r²SCAN+D3(BJ) run on 1T-TiSe2 finished: volume = 21.8 Å³ per atom [observed: volume = 21.60 Å³/atom (diffraction)]
MACE-MPA-0 (machine-learned potential) run on TiCoNiAl [#99] finished: bulk modulus = 166 GPa